First-principles data

crystal & symmetry & system & method & remark & result & observed \\
\hline
Ti$_{6}$IrCo & I4/mmm & +2.25% [110]/[001] shear strain & PBEsol & - & DOS within ~0.2 eV of E$_{F}$ 1.213 states/eV per atom; spin polarisation near the Fermi level -1.21 %; largest atomic spin magnetic moment 0.676 μB; strain energy E$_{s}$ 2.189 meV per atom; τ 2.054 GPa & - \\
VSnSe$_{3}$Te & Cm & - & OFR2 & doubtful & DOS within ~0.2 eV of E$_{F}$ 0.534 states/eV per atom & - \\
Sn$_{2}$Si$_{2}$CGe$_{3}$ & Cmm2 & +4.5% [001]/[010] shear strain & LDA & - & DOS within ~0.2 eV of E$_{F}$ 0.187 states/eV per atom & - \\
Rb$_{2}$CuNiCl$_{6}$ & P$\bar{3}$m1 & - & TM & - & DOS within ~0.2 eV of E$_{F}$ 0.474 states/eV per atom; spin polarisation near the Fermi level -98.98 %; largest atomic spin magnetic moment 1.534 μB & - \\
WMoRuCu & Pmm2 & - & vdW-DF-cx & - & DOS within ~0.2 eV of E$_{F}$ 0.752 states/eV per atom; mean magnitude of the group velocity on the Fermi surface 3.956 10⁵ m/s & - \\
Sr4Al5Zn & Amm2 & - & rMS-RPBEl & - & DOS within ~0.2 eV of E$_{F}$ 0.652 states/eV per atom & - \\
Ti3Cu4 & I4/mmm & +2.4% biaxial strain in the (001) plane & LDA (VWN) & - & DOS within ~0.2 eV of E$_{F}$ 0.621 states/eV per atom & - \\
Zr$_{2}$IrRu$_{3}$ & R$\bar{3}$m & cell parameters taken from Zr$_{2}$IrCo$_{3}$ & vdW-DF-C09 & - & DOS within ~0.2 eV of E$_{F}$ 0.953 states/eV per atom & - \\
TaCo & Pm-3m & -1% biaxial strain in the (001) plane & SOGGA & not the ground state & DOS within ~0.2 eV of E$_{F}$ 1.394 states/eV per atom; mean magnitude of the group velocity on the Fermi surface 2.608 10⁵ m/s; spin polarisation near the Fermi level -8.80 %; largest atomic spin magnetic moment 1.150 μB; magnetocrystalline anisotropy K per atom (K > 0 for an easy axis) 0.255 meV per atom; magnetocrystalline anisotropy constant K (K > 0 for an easy axis) 2.935 MJ/m³ & - \\
MoPt$_{2}$ & Immm & - & PBEsol & - & DOS within ~0.2 eV of E$_{F}$ 0.603 states/eV per atom; mean magnitude of the group velocity on the Fermi surface 5.402 10⁵ m/s & - \\
A15 Ta$_{3}$Sn & - & under biaxial strain of -2% in the (110) plane & PBEsol & - & DOS within ~0.2 eV of E$_{F}$ 1.015 states/eV per atom; strain energy E$_{s}$ 9.576 meV per atom; mean in-plane stress σ$_{∥}$ (positive = tensile) -4.781 GPa & - \\
TaSn$_{2}$S$_{2}$Se$_{4}$ & C2/m & - & r2SCAN+rVV10 & - & DOS within ~0.2 eV of E$_{F}$ 0.185 states/eV per atom & - \\
Ir$_{7}$Ag & Fm$\bar{3}$m & - & r²SCAN & - & DOS within ~0.2 eV of E$_{F}$ 1.237 states/eV per atom & - \\
ScPdAs$_{2}$ & P4/nmm & - & PBEsol+U+SOC & - & DOS within ~0.2 eV of E$_{F}$ 0.678 states/eV per atom & - \\
CaCrO$_{2}$ & P4/mmm & - & TPSS & not the ground state & DOS within ~0.2 eV of E$_{F}$ 0.540 states/eV per atom; mean magnitude of the group velocity on the Fermi surface 2.544 10⁵ m/s; largest atomic spin magnetic moment 2.720 μB & - \\
PdCu$_{2}$Si & Amm2 & - & WC & - & DOS within ~0.2 eV of E$_{F}$ 0.314 states/eV per atom & - \\
Fe3Sn2 & R-3m & +3% biaxial strain in the (0001) plane & PBEsol & - & DOS within ~0.2 eV of E$_{F}$ 0.575 states/eV per atom; spin polarisation near the Fermi level 11.27 %; largest atomic spin magnetic moment 2.100 μB; strain energy E$_{s}$ 22.05 meV per atom; mean in-plane stress σ$_{∥}$ (positive = tensile) 7.085 GPa & unstrained Fe3Sn2 (rhombohedral, R-3m): ordered moment 2.02 μB (for Fe, 4.2 K) \\
Ti$_{6}$CuGa$_{2}$ & P$\bar{6}$2m & - & r²SCAN & - & DOS within ~0.2 eV of E$_{F}$ 0.964 states/eV per atom & - \\
PtRh$_{3}$Al$_{4}$ & Im$\bar{3}$m & - & LDA & - & DOS within ~0.2 eV of E$_{F}$ 0.525 states/eV per atom & - \\
MoSi$_{4}$C$_{5}$ & R3m & under biaxial strain of +0.5% in the (0001) plane & GFN1-xTB (tight binding) & - & DOS within ~0.2 eV of E$_{F}$ 0.160 states/eV per atom & - \\
Heusler NbCo$_{2}$Al & Fm$\bar{3}$m & uniaxially strained by -1.5% along [001], zero transverse strain & r²SCAN & - & DOS within ~0.2 eV of E$_{F}$ 0.211 states/eV per atom; mean magnitude of the group velocity on the Fermi surface 4.599 10⁵ m/s; spin polarisation near the Fermi level 99.97 %; largest atomic spin magnetic moment 1.175 μB & unstrained NbCo2Al (Fm-3m): ordered moment 0.67 μB (for Co) \\
Ta$_{2}$WB$_{6}$ & R$\bar{3}$m & +2% [11$\bar{2}$0] uniaxial strain & WC & - & DOS within ~0.2 eV of E$_{F}$ 0.384 states/eV per atom & - \\
CuNb & Pm-3m & on the lattice of CuZr & LDA (VWN) & - & DOS within ~0.2 eV of E$_{F}$ 0.790 states/eV per atom; mean magnitude of the group velocity on the Fermi surface 3.566 10⁵ m/s & - \\
La$_{2}$TiZnAs$_{2}$O$_{2}$ & P$\bar{4}$m2 & - & r2SCAN-L & - & DOS within ~0.2 eV of E$_{F}$ 0.529 states/eV per atom & - \\
ZrW$_{2}$VC$_{4}$ & C2/m & - & PBEsol & - & DOS within ~0.2 eV of E$_{F}$ 0.394 states/eV per atom & - \\
Ir$_{3}$Au$_{5}$ & P4/mmm & cell parameters taken from Ir$_{3}$Rh$_{5}$ & HSE06 & - & DOS within ~0.2 eV of E$_{F}$ 0.610 states/eV per atom & - \\
K$_{2}$TaRuO$_{6}$ & Fm$\bar{3}$m & - & LDA & not the ground state & DOS within ~0.2 eV of E$_{F}$ 0.550 states/eV per atom; largest atomic spin magnetic moment 0.000 μB & - \\
Ir4HgTl3 & P4/mmm & - & SCAN+rVV10 & doubtful & DOS within ~0.2 eV of E$_{F}$ 0.482 states/eV per atom & - \\
MnNiSb$_{2}$ & P$\bar{3}$m1 & - & TASK & not the ground state & DOS within ~0.2 eV of E$_{F}$ 0.470 states/eV per atom; mean magnitude of the group velocity on the Fermi surface 5.614 10⁵ m/s; spin polarisation near the Fermi level -23.50 %; largest atomic spin magnetic moment 4.169 μB & - \\
NiPd$_{5}$Si$_{3}$ & I$\bar{4}$m2 & - & r2SCAN-L & - & DOS within ~0.2 eV of E$_{F}$ 0.482 states/eV per atom & - \\
Sr$_{2}$Rh$_{4}$CuSb$_{3}$ & P$\bar{4}$m2 & - & r²SCAN & - & DOS within ~0.2 eV of E$_{F}$ 0.672 states/eV per atom & - \\
FeCoPd$_{6}$ & P4/mmm & - & HSE03 & - & DOS within ~0.2 eV of E$_{F}$ 0.493 states/eV per atom; spin polarisation near the Fermi level -55.63 %; largest atomic spin magnetic moment 3.799 μB & - \\